HSE06@PBE run on rhombohedral AlInN2 (space group R3m), cell parameters taken from GaAlN2 finished: calculated direct band gap = 2.569 eV; vs observed: Al0.5In0.5N (alloy, wurtzite, P63mc): optical gap 2.56 eV (film, sputtered on sapphire, degenerate n-type 10^20-10^21 cm-3, Burstein-Moss shifted)
PW91 run on molybdenum, under biaxial strain of +0.8% in the (001) plane finished: atomic volume = 16.0 Å³/atom; vs observed: unstrained Mo (Im-3m): volume 15.59 Å³/atom (diffraction)
PBEsol run on rhombohedral C2TiV (space group R-3m) finished: atomic volume = 9.3 Å³/atom
PBEsol run on alpha-GeTe (space group R3m), +3% biaxial strain in the (11-20) plane finished: lattice parameter a = 4.241 Å, length of lattice vector c = 10.79 Å, ρ = 6.069 g/cc, mean nearest-neighbour (NN) spacing = 2.827 Å, shortest bond length from Ge to its first coordination sphere = 2.827 Å, first-shell Ge bond distance (max.) = 3.277 Å; vs observed: unstrained GeTe (rhombohedral, R3m): a = 4.17, c = 10.71 Å, density 6.19 g/cm³
r2SCAN run on rhombohedral strontium subnitride (space group R-3m) finished: formation energy per atom = -0.69 eV/atom
PBEsol run on tetragonal NiZn finished: electronic density of states near the Fermi level (within about 0.2 eV) = 0.297 states/eV per atom, avg. Fermi velocity v_F = 7.242 10⁵ m/s, G_H = 71.15 GPa, isotropic Young's modulus in the Voigt–Reuss–Hill (VRH) scheme = 187.7 GPa, second-order elastic constant C11 = 260.6 GPa, second-order elastic constant C12 = 100.9 GPa
PBEsol run on rock-salt BaSe (space group Fm-3m) finished: ρ = 5.113 g/cc, mean nearest-neighbour (NN) spacing = 3.275 Å, lattice parameter a = 6.550 Å, ⟨d⟩ from the Se site to its 6 NNs = 3.275 Å; vs observed: density 5.02 g/cm³ (B1), a = 6.6 Å (cubic, 298 K)
PBE+D3(BJ) run on zincblende beryllia finished: atomic volume = 6.8 Å³/atom; vs observed: BeO (P63mc): volume 6.90 Å³/atom (diffraction)
SevenNet-0 (machine-learned potential) run on wurtzite zinc(II) sulfide (space group P63mc) finished: atomic volume = 20.3 Å³/atom; vs observed: volume 19.81 Å³/atom (diffraction)
PBEsol run on tetragonal Al3AsSb2 (space group I-4m2) finished: polycrystalline shear wave velocity = 2.772 km/s, elastic-constant Debye temperature T_D = 305.9 K
PBE run on Zn2STe (space group P3m1), +3% biaxial strain in the (0001) plane finished: strain energy per atom = 13.05 meV per atom, average in-plane stress (tensile positive) = 2.914 GPa
r2SCAN run on CuAu-type BiLi finished: bulk modulus B = 38 GPa
PBEsol run on tetragonal NbTaW2 (space group P4/mmm) finished: lattice parameter a = 4.537 Å, length of lattice vector c = 3.203 Å, ρ = 16.15 g/cc, mean nearest-neighbour (NN) spacing = 2.777 Å
PBEsol run on orthorhombic C2NbW (space group Pmm2), cell parameters taken from WVC2 finished: total EPC strength λ = 0.511, electron mean free path at room temperature = 5.986 nm
vdW-DF2 run on tetragonal AlNbRhRu (space group P4mm) (remark: doubtful: it includes the strain energy of another functional's geometry) finished: formation energy per atom = -0.55 eV/atom
LDA run on hexagonal potassium antimonide (space group P63/mmc) finished: atomic volume = 38.9 Å³/atom; vs observed: volume 42.02 Å³/atom (diffraction)